Calculated properties

Crystal  Symmetry  System  Method  Remark  Computed energy gap [eV]  lab value
Pd5SiSn  R3m  -  GGA-PBE  -  0.00  -
Pb2HfSnO6  Pmm2  +3.6% biaxial strain in the (001) plane  AM05  -  1.91  -
ZrTi2Si2Ge  Cmmm  at 5 GPa  r²SCAN+rVV10  -  0.00  -
TiGeO4  P2_1/c  -4.5% uniaxial strain along [100], other dimensions held  LDA  -  1.57  -
CaPbHf2O6  P4/mmm  on the lattice of SrPbHf2O6  GGA-PBEsol  -  2.90  -
anatase-type ZrO2  I41/amd  -1% biaxial strain in the (110) plane  LDA  -  3.82  unstrained ZrO2 (monoclinic, P21/c): band gap 5.83 eV (direct)
Mg3Y2As4  P-43m  -  HSE06@PBE  -  1.98  -
AlB5N6  P-62m  +3% uniaxial strain along [1-100], other dimensions held  LDA  -  3.60  -
alpha-alane (aluminum hydride)  -  -2.25% biaxial strain in the (10-10) plane, other dimensions held  GGA-PBEsol  -  2.65  unstrained AlH3 (R-3c): optical gap 3.72 eV (powder, UV-vis diffuse reflectance absorption edge)
hexagonal YPdAl  P-62m  -  GGA-PBEsol  -  0.00  -
BaSrCaMgGe2O8  P3m1  on the lattice of BaSrCaMgSi2O8  HSE06@PBE  -  5.63  -
ordered Hf0.5Zr0.5O2  R-3m  -  HSE06@PBE  -  5.48  -
TlAlSe2  I4/mcm  +2.25% biaxial strain in the (100) plane, other dimensions held  PBE0@PBE  -  1.61  -
cubic BAs  F-43m  at 4 GPa  PBEsol0  -  2.47  BAs (cubic, F-43m) at ambient pressure: band gap 1.81 eV
Li2CdSnS4  Pmn2_1  +1.2% biaxial strain in the (001) plane  r²SCAN  -  2.38  unstrained Li2CdSnS4 (Pmn21): band gap 3.26 eV (powder, diffuse reflectance)
AlB3N2Sb2  P3m1  at 1 GPa  GGA-PBE  -  0.00  -
MgHg5S3Se3  Pm  on the lattice of MgCd5S3Se3  GGA-PBEsol  -  0.00  -
BaH2GeO4  I-42d  at 6 GPa  GGA-PBEsol  -  4.55  -
ZrSnSe4  P-3m1  -  GW (G₀W₀@PBE)  -  0.68  -
TiV2RuO6  R3  -  LDA  -  0.00  -
Sr2AlNbO6 (strontium aluminum niobate)  P4/mmm  +1.6% biaxial strain in the (001) plane, other dimensions held  LDA  -  0.56  -
2H-tin disulfide  P-3m1  +2.25% shear strain between [11-20] and [0001]  GW (G₀W₀@PBE)  doubtful: the k-points may have missed a band edge, or a crossing of bands  1.98  unstrained SnS2 (P-3m1): band gap 2.14 eV (300 K, optical absorption)
Ga3P2As  Imm2  -  r²SCANh  -  2.10  -
Si2CGe  P3m1  -2.25% uniaxial strain along [0001], other dimensions held  LDA  -  0.00  -